DFT results

We ran HSE06 with r2SCAN's spin-orbit shift on the 2D heterostructure MoS$_2$/MoO$_3$ (remark: unreliable, as it has next to no gap) and found that its computed E$_g$(MoO$_3$) is 3.04 eV and its computed E$_g$(MoS$_2$) is 2.07 eV.
We ran r2SCAN+rVV10 with HSE06 band edges on cubic Ge(111) covered by tetragonal Pr$_2$O$_2$Te(101) (remark: 4f levels left out) and found that its E$_v$(Pr$_2$O$_2$Te) - E$_v$(Ge) is 0.0137 eV and its E$_c$(Pr$_2$O$_2$Te) - E$_c$(Ge) is 1.59 eV.
When orthorhombic PbZrO$_3$(001) covered by orthorhombic SrZrO$_3$(010) is calculated with r2SCAN+rVV10 with HSE06 band edges, the E$_v$(SrZrO$_3$) - E$_v$(PbZrO$_3$) is -0.917 eV and the E$_c$(SrZrO$_3$) - E$_c$(PbZrO$_3$) is 0.852 eV.
We ran r2SCAN, harmonic on beta-tridymite SiO2 (P63/mmc) and found that its frequency of the lowest-lying optic mode at the Brillouin-zone centre (r²SCAN, imaginary taken as negative) is -87 cm⁻¹, its r2SCAN wavenumber of the highest optical mode at Γ excluding the non-analytical term is 1265 cm⁻¹, its lowest wavenumber of the cell-doubling phonons calculated with r2SCAN (negative if imaginary) is -87 cm⁻¹, its frequency of the leading phonon instability in r²SCAN (negative, 0 if no mode is unstable) is -87 cm⁻¹ and its highest lattice vibrational frequency from the r2SCAN meta-GGA is 1292 cm⁻¹. In the lab, SiO2 (rutile (stishovite), P42/mnm) shows a highest zone-centre phonon of 967 cm⁻¹ (Raman scattering).
We ran r2SCAN+rVV10 on 1T'-MoTe$_2$(001) on tetragonal SnO$_2$(110) and found that its shortest interfacial contact distance is 3.15 Å and its potential step due to the interface dipole is -1.36 eV.
When In2BrCl (Amm2) is calculated with an optimally tuned hybrid (PBE-based, with a spin-orbit correction), the offset of the lowest direct gap above the band gap, calculated with the optimally tuned hybrid is 0.40 eV.
When the In$_{0.25}$Ga$_{0.75}$As$_{0.6875}$Sb$_{0.3125}$/In$_{0.375}$Al$_{0.625}$As$_{0.4375}$Sb$_{0.5625}$ heterojunction, (001) orientation, at the in-plane lattice constant of InP is calculated with HSE06 with spin–orbit coupling, the E$_c$(In$_{0.375}$Al$_{0.625}$As$_{0.4375}$Sb$_{0.5625}$) - E$_c$(In$_{0.25}$Ga$_{0.75}$As$_{0.6875}$Sb$_{0.3125}$) is 0.687 eV, the E$_v$(In$_{0.25}$Ga$_{0.75}$As$_{0.6875}$Sb$_{0.3125}$) - E$_v$(In$_{0.375}$Al$_{0.625}$As$_{0.4375}$Sb$_{0.5625}$) is 0.00798 eV, the computed E$_g$(In$_{0.25}$Ga$_{0.75}$As$_{0.6875}$Sb$_{0.3125}$) is 0.550 eV and the computed E$_g$(In$_{0.375}$Al$_{0.625}$As$_{0.4375}$Sb$_{0.5625}$) is 1.24 eV.
When Mn in Cu at 550 K is calculated with DFT-r2SCAN, the ΔG$_{seg}$ at grain boundaries is -0.234 eV, the grain boundary segregation energy for the lowest-energy site is -0.346 eV and the volume misfit of the solute atom is 3.48 Å3.
We ran DFT-r2SCAN on orthorhombic molybdenum nickel boride and found that its E$_{form}$ is -0.50 eV atom⁻¹.
We ran r2SCAN+rVV10 with HSE06 band edges on chalcopyrite AgInTe$_2$(001) covered by tetragonal ZnF$_2$(110), coincidence cell 2 and found that its E$_v$(ZnF$_2$) - E$_v$(AgInTe$_2$) is -4.21 eV and its E$_c$(ZnF$_2$) - E$_c$(AgInTe$_2$) is 1.15 eV.
When orthorhombic MgB$_7$(001) covered by cubic ZnGa$_2$O$_4$(111), coincidence cell 2 is calculated with r2SCAN+rVV10 with HSE06 band edges, the E$_v$(ZnGa$_2$O$_4$) - E$_v$(MgB$_7$) is -3.84 eV and the E$_c$(ZnGa$_2$O$_4$) - E$_c$(MgB$_7$) is -1.57 eV.
When Si0.25Ge0.75/Si on Si0.875Ge0.125(001) is calculated with HSE06 with spin–orbit coupling, the E$_c$(Si) - E$_c$(Si$_{0.25}$Ge$_{0.75}$) is -0.349 eV, the E$_v$(Si$_{0.25}$Ge$_{0.75}$) - E$_v$(Si) is 0.728 eV, the computed E$_g$(Si$_{0.25}$Ge$_{0.75}$) is 0.668 eV and the computed E$_g$(Si) is 1.05 eV.
We ran r2SCAN+rVV10 on F-43m CdSe(110) on P2/c ScTaO4(110) and found that its W$_{sep}$ is 0.416 J m⁻², its shortest interfacial contact distance is 2.28 Å and its potential step due to the interface dipole is 0.442 eV.
When Nb(110) on HfO2(100) (polar orthorhombic hafnia structure) is calculated with r2SCAN+rVV10 with HSE06 band edges, the n-SBH is 1.73 eV.
We ran r2SCAN+rVV10 on Os(0001) on HfO2(101) (tetragonal zirconia structure) (remark: this method failed a lab check: a work of adhesion's change between two substrates) and found that its W$_{sep}$ is 1.50 J m⁻², its work of adhesion (lesser of the work of separation and twice the metal surface energy) is 1.50 J m⁻² and its angle of contact is 126 °.
When CaSi on InAs(110) is calculated with r2SCAN with HSE06 band edges (remark: this method failed a lab check: a barrier's change between two contacts on one III–V crystal; this method failed a lab check: a barrier's change between two nitrides or other such compounds on Si or Ge), the n-SBH is -0.614 eV and the p-SBH is 0.863 eV.
When Fm-3m Pt(110) on P-4m2 AlInP2(100) [zincblende (110)] is calculated with r2SCAN+rVV10 with HSE06 band edges (remark: this method failed a lab check: a barrier's change between two metals on one substrate), the n-SBH is 1.20 eV and the p-SBH is 0.990 eV.
We ran r2SCAN+rVV10 with HSE06 band edges on hexagonal CuScO$_2$(11$\bar{2}$2) covered by tetragonal CuAlSe$_2$(101) and found that its E$_v$(CuAlSe$_2$) - E$_v$(CuScO$_2$) is 1.40 eV and its E$_c$(CuAlSe$_2$) - E$_c$(CuScO$_2$) is 0.0615 eV.
We ran DFT-r2SCAN on Ga$_2$Ti$_2$O$_7$ (gallium titanium oxide) (No. 87) and found that its density ρ is 4.65 g/cm³, its E$_{hull}$ (compound itself excluded from the hull) is 12 meV atom⁻¹ and its E$_{coh}$ is 5.93 eV atom⁻¹.
When tetragonal CaO$_2$(001) covered by rock-salt KF(100) is calculated with r2SCAN+rVV10 with HSE06 band edges, the E$_v$(KF) - E$_v$(CaO$_2$) is -1.66 eV and the E$_c$(KF) - E$_c$(CaO$_2$) is 1.63 eV.
When tetragonal BaO$_2$(001) covered by cubic FeSi(100) is calculated with r2SCAN+rVV10 with HSE06 band edges, the E$_v$(FeSi) - E$_v$(BaO$_2$) is 0.132 eV and the E$_c$(FeSi) - E$_c$(BaO$_2$) is -2.27 eV.
We ran r2SCAN+rVV10 with HSE06 band edges on I4/mmm ZrAl3(001) on P4mm BaTiO3(100) (remark: this method failed a lab check: a barrier's change between two metals on one substrate) and found that its n-SBH is 0.176 eV and its p-SBH is 3.11 eV.
When rhombohedral LaAlO$_3$(01$\bar{1}$2) on orthorhombic Cd$_2$GeAs$_4$(001) is calculated with r2SCAN+rVV10, the shortest interfacial contact distance is 1.77 Å.
When VW3C4 (P63/mmc) (partner: Ni(001)) is calculated with a learned potential, on a structure that it relaxed and DFT didn't, the ML force field W$_{adh}$ for the interface with Ni(001) (MLFF-optimised structure, not re-optimised by DFT) is 3.63 J m⁻², the W$_{ad}$/W$_{coh}$ with Ni(001) (MLIP energies and geometry, not DFT-relaxed) is 0.68 and the ML-potential excess energy per unit area of the interface with Ni(001) (relaxed with the same potential only, not with DFT) is 3.05 J m⁻².